| compound | space group | system | functional | V/N [Å³ per atom] | measured |
|---|---|---|---|---|---|
| fcc Cu | - | -2.4% biaxial strain in the (001) plane | GFN1-xTB (tight binding) | 13.8 | unstrained Cu (Fm-3m): volume = 11.60 Å³/atom (diffraction) |
| BaAlSi | P-6m2 | - | PET-OMAD-S (machine-learned potential) | 26.9 | - |
| fcc Zr | - | - | DFT-LDA | 21.7 | Zr (Im-3m): volume = 23.72 Å³/atom (diffraction) |
| antifluorite Rb2Se | Fm-3m | +1.5% biaxial strain in the (001) plane | r²SCAN | 44.3 | unstrained Rb2Se (Fm-3m): volume = 42.97 Å³/atom (diffraction) |
| AlB2-type YB2 | - | +1% uniaxial strain along [11-20] | GGA-PBEsol | 11.9 | unstrained YB2 (P6/mmm): volume = 11.98 Å³/atom (diffraction) |
| wurtzite ZnSe | P6_3mc | - | GGA-PBE | 23.6 | volume = 22.39 Å³/atom (diffraction) |
| MgO | Fm-3m | at 3 GPa | PBE+D3(BJ) | 9.1 | MgO (Fm-3m) at ambient pressure: volume = 9.33 Å³/atom (diffraction) |
| ilmenite-type CdSnO3 | - | - | GGA-PBEsol | 13.1 | - |
| N2 Si1 Zn1 | R-3m | +3% uniaxial strain along [1-100] | GGA-PBEsol | 8.7 | - |
| LT-TiPtGe | - | - | PET-OMAD-S (machine-learned potential) | 17.3 | - |
| Cd1 In1 Mg6 | P-6m2 | - | SCAN | 21.4 | - |
| C1 Li1 N1 O1 | R3m | - | PET-MAD-S 1.6 (machine-learned potential) | 10.8 | - |
| Cd1 Se2 Zn1 | P-4m2 | - | PET-OMAD-S (machine-learned potential) | 25.1 | - |
| B2 ZrRu | Pm-3m | at 2 GPa | GGA-PBEsol | 16.7 | ZrRu (Pm-3m) at ambient pressure: volume = 17.21 Å³/atom (diffraction) |
| rhombohedral LaAlO3 | R-3c | - | PBE+D3(BJ) | 11.0 | volume = 10.85 Å³/atom (diffraction) |
| Nowotny–Juza LiZnN | - | +3% biaxial strain in the (111) plane | PET-OMAD-S+D3(BJ) (machine-learned potential) | 9.6 | unstrained LiZnN (F-43m): volume = 9.67 Å³/atom (diffraction) |